First-principles data

Task: estimate the MACE-MPA-0 (machine-learned potential) result for ordered MgS0.5Se0.5 in P4/mmm (+1.5% uniaxial strain parallel to [110]).
Answer: elastic strain energy 1.350 meV/atom and tension-positive uniaxial stress 1.453 GPa

Task: estimate the PBEsol result for zincblende aluminum monophosphide.
Answer: Hill shear modulus 46.02 GPa, aggregate Young's modulus Y (VRH) 117.3 GPa, c11 127.9 GPa, c12 66.07 GPa and c44 60.06 GPa

Measurements on MgTiO3 (R-3) find a highest zone-centre phonon of 714 cm⁻¹ (powder, 293 K, Raman spectroscopy).
Task: estimate the rigid-ion Morse (force field) result for MgTiO3 in C2/c (remark: without LO-TO splitting).
Answer: highest optical phonon frequency at Γ 843 cm⁻¹

Q: What does PBE give for ordered AlP0.125As0.875 in Pm?
A: The calculated band gap E_g is 1.4 eV.

Task: estimate the PBEsol result for YScAl2N4 in Pmm2 ((100) biaxial strain, ε = -2.25%).
Answer: calculated direct gap E_g,dir 0.847 eV

Q: What does LDA give for Li2AgSn in Fm-3m?
A: The c44 is 51.66 GPa and the Poisson's ratio (Voigt–Reuss–Hill average) is 0.320.

Task: estimate the r²SCAN result for Sc5InAlN7 in Cm (-2.4% biaxial strain in (001), no Poisson relaxation).
Answer: effective mass of electrons 0.42 m_0

Q: What does PBE+D3(BJ) give for ordered In0.25Ga0.75Se in P3m1 (-2.4% uniaxial strain parallel to [11-20])?
A: The mean atomic volume is 25 Å^3/atom.

Q: What does PBEsol give for CsSi in Cmcm?
A: The mean density of states in a window of roughly ±0.2 eV centred on E_F is 0.622 states/eV per atom.

Task: estimate the PBE result for ordered CdSe0.5Te0.5 in P-4m2.
Answer: ρ 5.444 g/cm³, mean nearest-neighbour distance 2.745 Å, cell length a 4.537 Å, unit-cell edge length c 6.391 Å and d_min(Cd–any atom) 2.713 Å

Q: What does LDA give for Pb2HfSnO6 in C2/m?
A: The hole effective mass (harmonic mean over directions) is 0.937 m_0, the Hill shear modulus is 77.05 GPa, the aggregate Young's modulus Y (VRH) is 202.2 GPa, the Poisson's ratio (Voigt–Reuss–Hill average) is 0.312 and the polycrystalline longitudinal sound velocity is 5.275 km/s.

Q: What does LDA give for MnNiP in P-62m ((0001) biaxial strain, ε = +1.5%)?
A: The mean density of states in a window of roughly ±0.2 eV centred on E_F is 0.688 states/eV per atom, the spin polarization near E_F is -56.52 %, the maximum local spin moment is 2.061 μ_B, the elastic strain energy is 4.489 meV/atom and the avg. in-plane stress (+ = tension) is 4.528 GPa.

Experiment gives SiO2 (amorphous) an electron mass of 0.5 m_e (film, tunnelling effective mass, thermally grown thin oxide, Fowler-Nordheim tunnelling).
Task: estimate the PBEsol result for alpha-quartz SiO2 in P3121.
Answer: effective mass of electrons 0.50 m_0

Task: estimate the PBE result for CuZnS2 in Pmc21 (-1.5% uniaxial strain along [100]).
Answer: cell length a 3.671 Å, lattice constant b 6.557 Å, unit-cell edge length c 6.282 Å, ρ 4.239 g/cm³, mean nearest-neighbour distance 2.287 Å and minimum first-shell distance around S 2.272 Å

Task: estimate the PET-OMat-S (machine-learned potential) result for Ba2TiSnO6 in Fm-3m (at p = 6 GPa).
Answer: mean atomic volume 13 Å^3/atom

Experimentally, Mg0.5Zn0.5O (alloy) has a band gap of 4.5 eV (film).
Task: estimate the RPBE result for ordered Mg0.5Zn0.5O in R-3m ((0001) biaxial strain, ε = -1%).
Answer: calculated band gap E_g 2.2 eV

Task: estimate the rev-vdW-DF2 result for ordered W0.5Mo0.5S2 in P-6m2 (+1.5% uniaxial strain parallel to [0001]) (remark: without LO-TO splitting).
Answer: highest optical phonon frequency at Γ 459 cm⁻¹

Q: What does rigid-ion Morse (force field) give for Ba2SrTi3O9 in Pmm2 (remark: doubtful)?
A: The mean atomic volume is 13 Å^3/atom.

Task: estimate the r2SCAN+D3(BJ) result for GeSiP2O in Cc.
Answer: effective mass of electrons 0.40 m_0

Task: estimate the PW91 result for PbB2SnO6 in R-3.
Answer: calculated direct gap E_g,dir 3.907 eV

Q: What does PBEsol give for Pb2ZrSnO6 in P4mm (on the lattice of Pb2ZrTiO6)?
A: The effective mass of electrons is 0.35 m_0.

Q: What does PW91 give for an atomically thin sheet of Cr3Se4?
A: The mean density of states in a window of roughly ±0.2 eV centred on E_F is 0.514 states/eV per atom, the spin polarization near E_F is 81.94 % and the maximum local spin moment is 3.484 μ_B.

When ZnAl2O4 (Fd-3m) is measured, the static permittivity is 8.71 (spinel, microwave frequency, transparent SPS ceramic).
Task: estimate the PBEsol result for zinc aluminate spinel in Fd-3m.
Answer: low-frequency dielectric constant 9

Q: What does HSE06 give for an atomically thin sheet of indium oxide chloride (ε_biax = -1.2% in plane)?
A: The electron affinity (EA) is 4.6 eV.

Task: estimate the MS2 result for TiTaNb2Ru4 in Amm2 (at p = 2 GPa).
Answer: mean density of states in a window of roughly ±0.2 eV centred on E_F 0.921 states/eV per atom

In experiments on BN (hexagonal (h-BN), P63/mmc), the smallest direct gap is 6.45 eV (film, doped, 300 K, photocurrent excitation spectroscopy).
Q: What does GW (G0W0 from PBE) give for BN in Fmm2 (+4.5% biaxial strain in the (010) plane)?
A: The calculated direct gap E_g,dir is 5.740 eV.

Task: estimate the PBE+D3(BJ) result for TiSSe in P-6m2 (remark: doubtful).
Answer: mean density of states in a window of roughly ±0.2 eV centred on E_F 0.357 states/eV per atom

Task: estimate the MACE-MPA-0 (machine-learned potential) result for MgIn2SnO6 in P-6m2.
Answer: lowest Γ-point phonon frequency excluding acoustic modes (imaginary reported as negative) -26.85 cm⁻¹

Q: What does rev-vdW-DF2 give for HfPdSe4 in P2/m (+1.5% biaxial strain in the (100) plane)?
A: The calculated band gap E_g is 0.0 eV.

Q: What does HSE06@PBE give for LuBiAl2O6 in R3 (+1.2% biaxial strain in the (0001) plane)?
A: The calculated band gap E_g is 4.1 eV.

Task: estimate the r²SCAN result for TaNSe in C2/m.
Answer: mean atomic volume 20 Å^3/atom

Task: estimate the PBE result for HfRh3 in Pm-3m.
Answer: mean density of states in a window of roughly ±0.2 eV centred on E_F 0.924 states/eV per atom, average band velocity magnitude at E_F 4.140 10⁵ m/s, Hill shear modulus 115.0 GPa, aggregate Young's modulus Y (VRH) 293.4 GPa, c11 323.4 GPa and c12 165.6 GPa